## NaLaTi2O6 [#225]
r2SCAN meta-GGA results
formation energy: -3.34 eV atom⁻¹

## FeCoGe2 [#4]
DFT (PBEsol) results
formation energy: -0.25 eV atom⁻¹

## W2Ni3Si Laves phase
DFT (PBE) results
formation energy: -0.29 eV atom⁻¹

## Hf3GeO8 [#47]
DFT (PBEsol) results
formation energy: -3.11 eV atom⁻¹

## rocksalt GaN
vdW-DF-cx results
remark: doubtful: it includes the strain energy of another functional's geometry
formation energy: -0.34 eV atom⁻¹
measured: GaN (P63mc): formation enthalpy -130 kJ/mol (a quantity whose measured values have been debated)

## VMoGe2Si2 [F222]
r2SCAN meta-GGA results
formation energy: -0.19 eV atom⁻¹

## InAlPSb [#25]
PBE+D3(BJ) results
remark: doubtful: it includes the strain energy of another functional's geometry
formation energy: -0.16 eV atom⁻¹

## Na2AuP [#63]
PBE+D3(BJ) results
formation energy: -0.47 eV atom⁻¹

## Zn4ZrP2As2 [#123]
DFT (PBEsol) results
formation energy: -0.27 eV atom⁻¹

## BiRuFe2O6 [#146]
DFT (PBEsol) results
formation energy: -1.12 eV atom⁻¹

## Zr2S3Se [#156]
DFT-LDA results
remark: doubtful: it includes the strain energy of another functional's geometry
formation energy: -1.59 eV atom⁻¹

## Ba2HgSnH8 [#99]
PBE+D3 results
remark: doubtful: it includes the strain energy of another functional's geometry
formation energy: -0.11 eV atom⁻¹

## Y4P2O3 [#187]
r2SCAN meta-GGA results
formation energy: -2.70 eV atom⁻¹

## MgZn5Te6 [Pmm2]
DFT (PBEsol) results
formation energy: -0.46 eV atom⁻¹

## Mg2Cd2CaZnS6 [#8]
r2SCAN+D3(BJ)-ATM results
formation energy: -1.37 eV atom⁻¹

## 19H-SiC [P3m1]
r2SCAN meta-GGA results
formation energy: -0.36 eV atom⁻¹
measured: SiC (phase not stated): formation enthalpy -65.3 kJ/mol (298 K)

## ZrMoN2 [P-3m1]
DFT (PBE) results
formation energy: -0.83 eV atom⁻¹

## K2ZnC2O6 [R-3m]
DFT (PBEsol) results
formation energy: -1.66 eV atom⁻¹

## MoGa2B2 [#44]
PET-OMat-S (machine-learned potential) results
formation energy: 0.17 eV atom⁻¹

## Cu2Ga2SSe3, two-dimensional crystal
PET-OMAD-S (machine-learned potential) results
formation energy: -0.26 eV atom⁻¹

## κ-AlCo3C [#221]
DFT (PBE) results
formation energy: -0.22 eV atom⁻¹

## NiPdIn2 [#12]
r2SCAN meta-GGA results
formation energy: -0.37 eV atom⁻¹

## Sn3Ge6Si [#160]
MACE-MPA-0 (machine-learned potential) results
formation energy: 0.06 eV atom⁻¹

## SrAg2As2 [#129]
PET-OMat-S (machine-learned potential) results
formation energy: -0.44 eV atom⁻¹